Computed values

* Ge3N4 in I-43d, +2.4% uniaxial strain along [110], other dimensions held: GGA-PBEsol mean electron mass 0.20 m_e
* indium suboxide (In$_{2}$O) in Pn-3m: PBEsol+U density of states within about 0.2 eV of the Fermi level 0.558 states/eV per atom
* Ni$_{3}$Pd in Cmmm: GGA-PBEsol net moment 0.53 μB/atom; vs experiment: Ni0.75Pd0.25 (alloy, Fm-3m): saturation moment per atom 0.59 μB
* InAlN2 in Pmn21: MACE-MPA-0 (machine-learned potential) volume 13.0 Å³/atom
* Au$_{4}$C$_{3}$ in R-3m: PET-MAD-S 1.6 (machine-learned potential) (remark: doubtful: it relaxed to a cell whose proportions differ from the given one's by over 8%) lowest optical phonon at the zone centre (negative if imaginary) -219.4 cm⁻¹
* La$_{3}$YSc$_{4}$O$_{12}$ in Im-3m: DFT-LDA mean electron mass 0.62 m_e
* Ga$_{2}$Ge$_{2}$Se$_{2}$S$_{3}$ in P3m1: PET-OMat-S (machine-learned potential) (remark: doubtful: it includes the strain energy of another functional's geometry) energy of formation -0.34 eV/atom
* Sr$_{2}$MnO$_{4}$ in I4/mmm, shear strain of +1.12% between the [100] and [001] directions: DFT-LDA (remark: doubtful) mean electron mass 0.39 m_e
* orthorhombic germanium monosulfide, (100) in-plane biaxial strain of +2.4%: rev-vdW-DF2 longest distance from S to its first shell of neighbours 2.488 Å, strain normal to the (100) plane -1.134 %
* FeRuP in Amm2, on the lattice of FeCoP: RPBE net moment 0.47 μB/atom
* Cs$_{2}$TaNbO$_{6}$ in Pmm2, (001) in-plane biaxial strain of -1.2%: rSCAN calculated band gap 2.23 eV
* Li$_{2}$La$_{2}$Si$_{3}$O$_{10}$ in I4/mmm: r²SCAN density 5.056 g/cm³, mean distance to the nearest neighbour 1.834 Å, lattice constant a 3.506 Å, lattice constant c 28.64 Å, mean distance from the Li site to its 5 nearest neighbours 2.363 Å
* 4H-tin disulfide: HSE06@PBE calculated smallest direct gap 2.208 eV; vs experiment: SnS2 (P-3m1): smallest direct gap 2.88 eV (optical measurement)
* Zr$_{2}$SnGeO$_{8}$ in I-42m: GGA-PBE shear modulus (Hill average) 60.65 GPa, Young's modulus (Hill average) 164.1 GPa, elastic constant C11 353.1 GPa, elastic constant C12 150.8 GPa, elastic constant C13 107.0 GPa
* Mg$_{2}$CdZn$_{3}$O$_{6}$ in Cm: GGA-PBEsol volume 12.5 Å³/atom
* W2GeSi3 in Amm2, -1.5% biaxial strain in the (100) plane: GGA-PBE density of states within about 0.2 eV of the Fermi level 0.109 states/eV per atom, energy relative to the unstrained cell 10.77 meV/atom, mean in-plane stress, positive in tension -8.620 GPa
* Au2PbHfO4 in P-3m1, on the lattice of Ag2PbHfO4: r²SCAN (remark: doubtful) density of states within about 0.2 eV of the Fermi level 0.166 states/eV per atom
* sodium nickel oxide (NaNiO$_{2}$) in P2$_{1}$/c, (001) in-plane biaxial strain of +3%: GGA-PBEsol (remark: doubtful) density of states within about 0.2 eV of the Fermi level 0.166 states/eV per atom, spin polarisation near the Fermi level 89.62 %
* HfTiW2Mo2 in Imm2: WC density of states within about 0.2 eV of the Fermi level 0.500 states/eV per atom
* BiScO3 in R3c, at 5 GPa: GGA-PBEsol calculated band gap 3.03 eV
* 1T-HfSe2 in P-3m1, -2% biaxial strain in the (0001) plane: PBE0 (remark: doubtful: the step to a band edge, which was taken from another method's bands, may not hold here) calculated smallest direct gap 2.554 eV; vs experiment: unstrained HfSe2 (1T, P-3m1): smallest direct gap 2.02 eV (reflectivity)
* Hg$_{2}$PCl in R3m: PBE+D3(BJ) volume 28.5 Å³/atom
* Mg$_{2}$PBr in R3m, (11-20) in-plane biaxial strain of -2%: GGA-PBE mean electron mass 0.19 m_e
* ZrNb4C2N3 in R3m: PET-MAD-S 1.6 (machine-learned potential) volume 11.4 Å³/atom